Within HSE06, on the structure from r²SCAN+rVV10, of the electrons alone, at long wavelengths, cubic K2SiF6 (space group Fm-3m) is found to have a refractive index n (HSE06) of 1.366 and a HSE06 birefringence of 0.000. As measured, it has a refractive index of 1.3391 (I1_1 type, at 589 nm).

B4P4N4Se3 (space group C2/m) was studied in r²SCAN, where its calculated Kane energy EP of the lowest direct interband transition equals 0.01 eV.

Within r²SCAN+rVV10, NbSe (niobium monoselenide) (space group P-6m2) is found to have a magnetization M of 0.0 Bohr magnetons per atom.

GaAlGe2Te2 (space group R3m) was studied in HSE, where its magnetization M equals 0.0 Bohr magnetons per atom.

the Ba-Hg-Sn compound BaHgSn (space group P6_3/mmc) was studied in r²SCAN+rVV10, where its quasi-static Q_LSPR (−ε1/ε2) at 633 nm equals 0.41, its spectral reflectance at 633 nm equals 54 %, its light transmittance τv of a layer of thickness 10 nm under daylight illumination equals 38 % and its polarization contrast in reflectance at 633 nm equals 40 points.

Within r²SCAN, chalcopyrite CdSiAs2 (space group I-42d) is found to have a calculated lowest direct bandgap of 1.09 eV. Experiment gives CdSiAs2 (I-42d) a band gap of 1.55 eV.

Within r²SCAN, SrC4O4 (strontium squarate) (space group I-4m2) is found to have a theoretical density of 2.67 g cm⁻³, an energy above the convex hull of competing phases of 459 meV/atom and a crystal binding energy relative to isolated atoms of 5.98 eV atom⁻¹.

Within r²SCAN, Cs3PO4 (cesium orthophosphate) (space group Imm2) (gap: HSE06, wavelength: 589, thickness: 500) is found to have a calculated Kane energy EP of the lowest direct interband transition of 0.00 eV.

the sodium thallium scandium fluoride NaTl2ScF6 (space group Fm-3m) was studied in HSE, where its calculated band gap equals 5.7 eV.

L12 HoAl3 was studied in r²SCAN, where its theoretical density equals 5.44 g cm⁻³, its energy above the convex hull of competing phases equals 13 meV/atom and its DOS at the Fermi level equals 0.29 per eV per atom. Measurements on it find a density of 5.324 g/cm³ (cubic, X-ray density).

Ra2SrF6 (space group P-62m) was studied in HSE, where its static εr equals 12.

WOBr3 (tungsten(V) oxytribromide) (space group Immm) was studied in GGA-PBEsol (remark: without LO-TO splitting), where its ω_max(Γ) equals 503 cm⁻¹.

Within r²SCAN, the sodium rhodium lead hydride NaRhPbH6 (space group F-43m) is found to have a high-frequency dielectric constant ε∞ (r2SCAN) of 5.46.

Within GGA-PBEsol, the thorium nickel silicide ThNiSi2 (space group Cmcm) is found to have a direction-averaged CLTE (PBEsol, full QHA, T = 300 K) of 8.8 ppm/K and a fraction of the positive thermal expansion canceled by negative-Grüneisen modes at room temperature (PBEsol) of 0.0 %.

the potassium lithium cadmium selenide KLiCdSe2 (space group P3m1) was studied in G0W0 with spin-orbit coupling, where its calculated band gap equals 2.6 eV.

the lanthanum cadmium antimonide LaCdSb2 (space group P4/nmm) was studied in r²SCAN, where its E_f equals -0.8 eV atom⁻¹.